DFT results

GFN1-xTB (tight binding) run on ordered AlP₀.₈As₀.₂ (I4̄) finished: volume = 21 Å³/atom
MACE-MPA-0 (machine-learned potential) run on NiAgCo₂ (P4/mmm) finished: volume = 13 Å³/atom
PBEsol run on HfZrTiN3 (P3m1), +0.8% uniaxial strain along [11-20] finished: mean transverse strain = -0.210 %
PBEsol run on chalcopyrite CuBS₂, biaxially strained by +2.4% in the (001) plane finished: hole mass (harmonic mean over directions) = 0.633 m_e, energy relative to the unstrained cell = 8.321 meV/atom, mean in-plane stress, positive in tension = 3.959 GPa
PET-MAD-S 1.6 (machine-learned potential) run on Pb₂GeSe₃ (P3m1), ordered, space group P3m1, 17% unlike pairs finished: energy of formation = -0.5 eV/atom
r2SCAN run on MgCNi3 (Pm-3m), at 3 GPa finished: calculated band gap = 0.0 eV; vs experiment: MgCNi3 (Pm-3m) at ambient pressure: band gap 0 eV (a metal, no gap)
GFN1-xTB (tight binding) run on HfTi4C2N3 (R3m), -1% biaxial strain in the (0001) plane finished: volume = 10 Å³/atom
LDA run on InGaAl2N4 (P3m1) finished: lattice constant a = 3.200 Å, lattice constant c = 10.50 Å, density = 5.255 g/cm³, mean distance to the nearest neighbour = 1.916 Å
RPBE run on TiWRuCu (P4mm) finished: volume = 15 Å³/atom
PBEsol run on LaScF6 (P2/m), on the lattice of LaLuF6 finished: calculated smallest direct gap = 4.727 eV
PW91 run on ordered Hf₀.₅Ti₀.₅N (P6̄m2) finished: density of states within about 0.2 eV of the Fermi level = 0.283 states/eV per atom
PBEsol run on BiInBr6, sheet, +1.2% biaxial strain in its plane finished: calculated band gap = 2.9 eV
GLLB-SC run on RbCl (Pm-3m), +1% biaxial strain in the (110) plane finished: mean electron mass = 0.41 m_e; vs experiment: unstrained RbCl (rock salt, Fm-3m): electron mass 1.04 m_e (polaron mass)
PBEsol run on BaSrIrO4 (I4mm), +0.8% biaxial strain in the (001) plane finished: strain normal to the (001) plane = -0.440 %
PBE+D3(BJ) run on Na3As-type Na₃Sb, at a pressure of 4 GPa finished: volume = 24 Å³/atom; vs experiment: Na3Sb (P63/mmc) at ambient pressure: volume 29.48 Å³/atom (diffraction)
PBE run on NbW₃S₈, free-standing 2D crystal, uniaxial strain of -2.4% parallel to the shortest primitive vector finished: work function = 5.7 eV
PBE run on Mg₁₅La₆Mn₈C (Fm3̄m) finished: net moment = 0.0 μB/atom
r2SCAN run on Na₆PbO₅ (I4mm) finished: volume = 14 Å³/atom; vs experiment: volume 13.72 Å³/atom (diffraction)
PBE run on rutile-type SiO₂ (remark: without LO-TO splitting) finished: top optical phonon = 905 cm-1; vs experiment: highest zone-centre phonon 966.2 cm⁻¹ (Raman)
PBEsol run on ordered PtIn₁.₅Ga₀.₅ (P4̄m2), ε_[100] = +2%, uniaxial finished: density of states within about 0.2 eV of the Fermi level = 0.415 states/eV per atom
PBE run on Ta₄Nb₂N₃ (Cm), biaxially strained by +2% in the (001) plane finished: density of states within about 0.2 eV of the Fermi level = 0.389 states/eV per atom
LDA run on ZnSnO2 (P4mm), at 2 GPa finished: calculated smallest direct gap = 1.614 eV
PBE+D3(BJ) run on ordered W₀.₇₅Mo₀.₂₅S₂ (Pm) finished: energy of formation = -0.8 eV/atom
PBE run on wurtzite GaAs, ε_[0001] = -0.75%, uniaxial finished: volume = 24 Å³/atom; vs experiment: unstrained GaAs (F-43m): volume 22.59 Å³/atom (diffraction)
PET-OMat-S (machine-learned potential) run on SrSnS₃ (Amm2) finished: volume = 26 Å³/atom
SevenNet-0 (machine-learned potential) run on Pb₂ZrSnO₆ (P4mm) finished: volume = 15 Å³/atom
PBE run on ScGe (Cmcm), biaxially strained by +0.5% in the (100) plane finished: calculated band gap = 0.0 eV
LDA run on SrTaNb₂O₆ (Amm2) finished: volume = 12 Å³/atom
HSE06@PBE run on cubic perovskite CsCdF3 (Pm-3m) finished: calculated smallest direct gap = 6.717 eV
PBEsol run on YRu2RhSi2 (Cmmm), +2.25% shear strain between [100] and [001] finished: density of states within about 0.2 eV of the Fermi level = 0.660 states/eV per atom, energy relative to the unstrained cell = 2.916 meV/atom, shear stress = 2.643 GPa
WC run on TiPt (R3̄m) finished: density of states within about 0.2 eV of the Fermi level = 1.342 states/eV per atom, mean Fermi velocity = 3.319 10⁵ m/s
PBEsol run on Hf₅CuSn₃ (P6₃/mcm), biaxially strained by -1% in the (0001) plane finished: density of states within about 0.4 eV of the Fermi level = 0.700 states/eV per atom, energy relative to the unstrained cell = 3.694 meV/atom, mean in-plane stress, positive in tension = -3.102 GPa